First-principles data

Crystal, Symmetry, Case, Method, Remark, Result, experiment
Hf2CN, R-3m, -, PBE, -, density of states within about 0.2 eV of the Fermi energy 0.226 states/eV per atom; Fermi velocity averaged over the Fermi surface 8.952 10⁵ m/s, -
C5 Ta4, I4/m, +1% biaxial strain parallel to (001), LDA, -, density of states within about 0.2 eV of the Fermi energy 0.372 states/eV per atom, -
TaNbC2, R-3m, -, optB88-vdW, -, density of states within about 0.2 eV of the Fermi energy 0.354 states/eV per atom; Fermi velocity averaged over the Fermi surface 6.974 10⁵ m/s, -
WReS4, P-6m2, at 6 GPa, r2SCAN+rVV10, -, density of states within about 0.2 eV of the Fermi energy 0.418 states/eV per atom; spin polarisation in the vicinity of the Fermi level 26.16 %; largest local spin magnetic moment μ_spin 0.514 Bohr magnetons, -
Ni3Sb, Pm-3m, -, PBEsol, -, density of states within about 0.2 eV of the Fermi energy 0.875 states/eV per atom; Fermi velocity averaged over the Fermi surface 2.666 10⁵ m/s; G_Hill 70.45 GPa; Young's modulus (Voigt–Reuss–Hill average) 188.3 GPa; C11 274.0 GPa; C12 150.2 GPa, -
Bi2 Hg1 Pb1, P4/mmm, -, LDA, -, density of states within about 0.2 eV of the Fermi energy 0.499 states/eV per atom; Fermi velocity averaged over the Fermi surface 10.24 10⁵ m/s, -
As1 Fe2 Ga1, P2₁, +2% biaxial strain parallel to (001), LDA, -, density of states within about 0.2 eV of the Fermi energy 1.167 states/eV per atom; strain energy per atom 8.526 meV per atom; average in-plane stress (σxx + σyy)/2 (tensile > 0) 5.580 GPa, -
Cr1 Mo1 Si2, P2₁, -2.4% biaxial strain parallel to (001), r2SCAN, -, density of states within about 0.2 eV of the Fermi energy 0.492 states/eV per atom; spin polarisation in the vicinity of the Fermi level 18.98 %, -
MnFePd3Ni3, Pmmm, at 4.5 GPa, WC, -, density of states within about 0.2 eV of the Fermi energy 0.658 states/eV per atom; spin polarisation in the vicinity of the Fermi level -40.00 %; largest local spin magnetic moment μ_spin 3.778 Bohr magnetons, -
Ba2 Bi3 P1 Pd4, P4mm, -, SCAN, -, density of states within about 0.2 eV of the Fermi energy 0.516 states/eV per atom, -
Co2 Mn1 Pd1, P4mm, uniaxial [110] strain of +1%, PBE, -, density of states within about 0.2 eV of the Fermi energy 0.719 states/eV per atom; Fermi velocity averaged over the Fermi surface 3.028 10⁵ m/s; spin polarisation in the vicinity of the Fermi level -50.06 %; largest local spin magnetic moment μ_spin 3.439 Bohr magnetons, -
Pt5PdGe2Si, Amm2, -1.5% uniaxial strain along [010], r2SCAN, -, density of states within about 0.2 eV of the Fermi energy 0.215 states/eV per atom; strain energy per atom 1.198 meV per atom; uniaxial normal stress (compression negative) -1.622 GPa, -
Ba2 O6 Ta1 Zr1, P4/mmm, uniaxial [100] strain of -1%, PBEsol, -, density of states within about 0.2 eV of the Fermi energy 0.180 states/eV per atom; strain energy per atom 1.409 meV per atom; uniaxial normal stress (compression negative) -3.413 GPa, -
Nb, Im-3m, -, PBEsol, -, density of states within about 0.2 eV of the Fermi energy 1.468 states/eV per atom; Fermi velocity averaged over the Fermi surface 5.747 10⁵ m/s, -
AuCu3-type YSn₃, -, "-3.6% [111] uniaxial strain, lateral dimensions fixed", LDA, doubtful, density of states within about 0.2 eV of the Fermi energy 0.475 states/eV per atom, -
C1 Mn3 Sn1, Pm3̄m, +1% biaxial strain parallel to (001), PBEsol, -, density of states within about 0.2 eV of the Fermi energy 0.859 states/eV per atom; spin polarisation in the vicinity of the Fermi level -31.45 %; largest local spin magnetic moment μ_spin 1.169 Bohr magnetons, "unstrained C1 Mn3 Sn1 (cubic antiperovskite, Pm-3m): ordered moment 2.5 μB (for Mn, 6 K, neutron powder diffraction)"
Cu2 F1 N1, P4̄m2, -1.5% biaxial strain parallel to (001), PBE, -, density of states within about 0.2 eV of the Fermi energy 0.332 states/eV per atom; Fermi velocity averaged over the Fermi surface 3.396 10⁵ m/s; strain energy per atom 2.651 meV per atom; average in-plane stress (σxx + σyy)/2 (tensile > 0) -2.099 GPa, -
B4 Cr3, Immm, "(100) biaxial strain, ε∥ = +4.5%, ε⊥ = 0", optB86b-vdW, -, density of states within about 0.2 eV of the Fermi energy 0.749 states/eV per atom; strain energy per atom 70.44 meV per atom; average in-plane stress (σxx + σyy)/2 (tensile > 0) 28.74 GPa, -
Hf1 N2 Zr1, P4/mmm, "+2% [100] uniaxial strain, lateral dimensions fixed", rev-vdW-DF2, -, density of states within about 0.2 eV of the Fermi energy 0.316 states/eV per atom; Fermi velocity averaged over the Fermi surface 9.935 10⁵ m/s; strain energy per atom 6.615 meV per atom; uniaxial normal stress (compression negative) 8.640 GPa, -
Cd1 Ge1 N2, R3m, -, PBE+D3(BJ), -, density of states within about 0.2 eV of the Fermi energy 0.122 states/eV per atom, -
Fe2 Ni1, I4/mmm, Fmmm input geometry, r2SCAN, -, density of states within about 0.2 eV of the Fermi energy 0.689 states/eV per atom; Fermi velocity averaged over the Fermi surface 4.207 10⁵ m/s; spin polarisation in the vicinity of the Fermi level -58.55 %; largest local spin magnetic moment μ_spin 2.848 Bohr magnetons; total energy with respect to the I4/mmm structure 0.00 meV per atom, -
Cr1 Mo1 N2, P3̄m1, "+2.25% [11̄00] uniaxial strain, lateral dimensions fixed", PBE, -, density of states within about 0.2 eV of the Fermi energy 0.679 states/eV per atom; Fermi velocity averaged over the Fermi surface 4.326 10⁵ m/s, -
Al1 Cs2 Cu1 I6, Fm3̄m, -, PBE+D4+U, doubtful, density of states within about 0.2 eV of the Fermi energy 0.055 states/eV per atom, -
L12 Pt₃Zn, Pm3̄m, -, PBEsol, -, density of states within about 0.2 eV of the Fermi energy 0.913 states/eV per atom; Fermi velocity averaged over the Fermi surface 4.014 10⁵ m/s, -